DFT results

According to r²SCAN, TiSiC$_2$ (P3m1) (-1% biaxial strain in the (0001) plane) has a volume of 11.6 Å³ per atom. At the SevenNet-l3i5 (machine-learned potential) level, In$_2$CoSn (P3m1) shows a volume of 21.8 Å³ per atom. At the MACE-MPA-0 (machine-learned potential) level, ScCu$_2$PS$_2$ (I4/mmm) shows a volume of 18.4 Å³ per atom. According to PET-OMAD-S (machine-learned potential), Sr$_2$Pd$_5$Cd$_5$ (P$\bar{6}$m2) has a volume of 20.7 Å³ per atom. At the GGA-PBEsol level, Sc$_2$ZnO$_4$ (R3m) shows a volume of 12.2 Å³ per atom. According to CHGNet 0.3.0 (machine-learned potential), Li$_2$NbBiO$_6$ (R3) (+1% biaxial strain in the (0001) plane) has a volume of 13.1 Å³ per atom. According to PET-MAD-S 1.6 (machine-learned potential), Pb$_2$TiSnO$_6$ (P4/mmm) (P4/mmm order with 67% unlike pairs) has a volume of 12.9 Å³ per atom. At the GGA-PBEsol level, Ta$_2$MoVC$_4$ (C2/m) shows a volume of 10.3 Å³ per atom. According to SevenNet-l3i5 (machine-learned potential), SrPdO$_2$ (P4/mmm) has a volume of 14.7 Å³ per atom. At the WC level, indium nitride shows a volume of 15.9 Å³ per atom. As measured, it has a volume of 15.39 Å³/atom (diffraction). At the SCAN level, vacancy-ordered double perovskite cesium chloroplatinate (+1% uniaxial strain along [111]) shows a volume of 30.1 Å³ per atom. As measured, unstrained Cs2PtCl6 (Fm-3m) has a volume of 29.41 Å³/atom (diffraction). According to MACE-MPA-0 (machine-learned potential), ordered Sn$_{1.5}$Ge$_{2.5}$C (Imm2) (-1.5% biaxial strain in the (001) plane) has a volume of 21.1 Å³ per atom. At the GGA-PBEsol level, ditantalum nitride (I4$_1$/amd) shows a volume of 13.0 Å³ per atom. At the MACE-MPA-0 (machine-learned potential) level, ordered Al$_{0.5}$Ga$_{0.5}$As (Cm) shows a volume of 23.6 Å³ per atom. According to revPBE, Sn$_2$FeH$_6$ (Fm$\bar{3}$m) has a volume of 10.7 Å³ per atom. According to GGA-PBEsol, YSc4N5 (R-3m) (-1.5% biaxial strain in the (0001) plane) has a volume of 11.5 Å³ per atom. According to GGA-PBEsol, RuCo$_3$Si$_8$ (R$\bar{3}$m) (at 6 GPa) has a volume of 12.7 Å³ per atom. According to GGA-PBEsol, Ag$_3$Sb (Pmm2) has a volume of 18.9 Å³ per atom. Experiment gives it a volume of 18.69 Å³/atom (diffraction). According to GGA-PBEsol, YScSi2O7 (C2) (C2 order with 100% unlike pairs) has a volume of 12.1 Å³ per atom. According to GFN1-xTB (tight binding), alpha-silicon nitride has a volume of 11.4 Å³ per atom. Measurements on it find a volume of 10.49 Å³/atom (diffraction). At the SevenNet-0 (machine-learned potential) level, α-HFeO$_2$ (+1% biaxial strain in the (010) plane) shows a volume of 9.0 Å³ per atom. When unstrained HFeO2 (Pnma) is measured, the volume is 8.55 Å³/atom (298 K, diffraction). At the DFT-LDA level, fluorite-type nickel disilicide shows a volume of 12.8 Å³ per atom. Experimentally, it has a volume of 13.17 Å³/atom (diffraction). According to GGA-PBEsol, PbSn (P2/c) has a volume of 28.9 Å³ per atom. According to CHGNet 0.3.0 (machine-learned potential), Ba$_2$TaZrO$_6$ (P4/mmm) (at 7.5 GPa) has a volume of 14.0 Å³ per atom.